First-principles data

DFT-r2SCAN predicts that InB5AsSb5 [No. 8] has a ⟨d_NN⟩ (B site, 4-fold coordination) of 2.285 Å.
DFT-PBE predicts that Si2CO6 [C2] has a cell length a of 7.672 Å, a unit-cell edge length b of 4.881 Å, a c-axis length of 5.142 Å, a ρ of 2.832 g cm⁻³, a nearest-neighbor distance averaged over all atoms of 1.495 Å and a lattice parameter β (conventional cell) of 91.03 degrees.
SevenNet-l3i5 (machine-learned potential) predicts that Ta3N5 [Cmcm] has a formation energy from the elements of -1.10 eV per atom. Measurements on Ta3N5 (Cmcm) find a formation enthalpy of -849.8 kJ/mol (powder, high-temperature oxide melt drop solution calorimetry).
DFT (LDA) predicts that In3P2As [No. 156] ((0001) in-plane biaxial strain of +0.75%) has a strain energy of 1.231 meV per atom and an average in-plane stress (σ_xx + σ_yy)/2 (tensile > 0) of 1.014 GPa.
GFN1-xTB (tight binding) gives ZrSi5N8 [No. 166] a computed minimum direct band gap of 1.290 eV.
DFT-r2SCAN gives B2 PtTi [No. 221] (remark: without LO-TO splitting) a highest-frequency Γ mode without LO–TO splitting of 143 1/cm.
RPBE gives Ti2Hf2C3N [No. 166] ((0001) in-plane biaxial strain of +2%) a volume per atom of 11.8 Å^3/atom.
EAM (force field) predicts that CoMo [Pm-3m] (remark: not the ground state) has a shear modulus (VRH average) of 76.90 GPa, an E_Hill of 202.8 GPa, a C11 of 255.3 GPa, a C12 of 151.2 GPa, a C44 of 99.90 GPa and a Hill-averaged Poisson ratio of 0.318.
DFT-PBE gives Zr3GeO8 [No. 121] a volume per atom of 11.2 Å^3/atom. When it is measured, the volume is 10.91 Å³/atom (diffraction).
DFT-PBEsol gives W3Ta2CN4 [No. 187] a bulk modulus B of 374 GPa.
DFT-PBEsol gives Sn2Au2CoIn [No. 71] a volume per atom of 19.2 Å^3/atom.
PET-OMAD-S (machine-learned potential) predicts that LiInS [No. 12] (P = 4 GPa) has a volume per atom of 21.4 Å^3/atom.
HSE06@PBE predicts that HfF2I2 [Cmmm] has a computed minimum direct band gap of 2.939 eV.
DFT-PBE gives CdMg [P-6m2] (on the lattice of CdZn) a density of states within about 0.2 eV of the Fermi energy of 0.290 states/eV per atom, a mean carrier speed at the Fermi energy of 11.93 10⁵ m/s, a shear modulus (VRH average) of 27.95 GPa, an E_Hill of 74.67 GPa, a C11 of 157.7 GPa and a C12 of 75.29 GPa.
DFT-PBE gives GeSiN2O [No. 4] ((100) in-plane biaxial strain of -0.75%) a longest Ge bond length in the first coordination shell of 1.849 Å and an ε_zz (z normal to the (100) plane) of 0.448 %.
DFT-PBE gives Al2GaN3 [No. 156] (under biaxial strain of +1% in the (0001) plane, other dimensions fixed) a nearest-neighbor distance averaged over all atoms of 1.928 Å, a min. N–1NN distance of 1.917 Å and a longest N bond length in the first coordination shell of 1.999 Å.
DFT-HSE06 gives greenockite (CdS) ((0001) in-plane biaxial strain of -0.75%) a computed band gap of 2.14 eV. In the lab, unstrained CdS (greenockite, P63mc) shows a band gap of 2.4 eV.
PBE0@PBE predicts that ordered Cd0.5Zn0.5Ga2O4 [No. 216] has a computed band gap of 4.34 eV.
GFN1-xTB (tight binding) gives MoW6 [No. 148] ((0001) in-plane biaxial strain of +3%) a strain energy of 42.00 meV per atom and an average in-plane stress (σ_xx + σ_yy)/2 (tensile > 0) of 11.88 GPa.
GW (G0W0 from PBE) predicts that ordered Zr0.5Hf0.5O2 [No. 5] has a computed minimum direct band gap of 6.370 eV.
DFT-PBE gives TiGe [No. 129] a formation energy from the elements of -0.42 eV per atom.
DFT-PBEsol predicts that TaSiAs [No. 129] has a cell length a of 3.482 Å, a c-axis length of 7.858 Å, a ρ of 9.901 g cm⁻³, a nearest-neighbor distance averaged over all atoms of 2.598 Å, a min. Ta–1NN distance of 2.653 Å and a longest Ta bond length in the first coordination shell of 2.795 Å. As measured, it has a = 3.499, c = 7.857 Å (diffraction).
MACE-MPA-0 (machine-learned potential) predicts that GaAl2B3P6 [P3m1] has a formation energy from the elements of -0.18 eV per atom.
DFT-PBE gives NiCoTe2 [No. 164] (+2% strain along the [0001] axis, no transverse cell relaxation) a nearest-neighbor distance averaged over all atoms of 2.646 Å, a min. Co–1NN distance of 2.630 Å and a longest Co bond length in the first coordination shell of 2.697 Å.